LiAu2CuSe2 [P-6m2, hexagonal], constrained to the LiAg2CuSe2 lattice; r2SCAN (remark: doubtful); near-Fermi-level density of states (DOS, window half-width ≈ 0.2 eV) 0.116 states/eV per atom
L12 Fe3Au; r2SCAN; c44 1.22 GPa; maximum local spin moment 3.046 μB; isotropic Poisson ratio (VRH) 0.494; longitudinal wave velocity of the polycrystalline aggregate 3.760 km/s; isotropic aggregate V_S 0.408 km/s; Debye temperature from elastic constants 58.29 K
lutetium pyrosilicate [Fd-3m, cubic], ε_[110] = -1%, uniaxial; r2SCAN; calculated energy gap 5.72 eV; vs experimental value: unstrained Lu2Si2O7 (C2/m): optical gap = 7.15 eV (10 K, exciton peak in synchrotron VUV luminescence excitation)
ordered Zr0.4Ti0.6N [I4/mmm, tetragonal]; r2SCAN; cell volume per atom 10.7 A^3/atom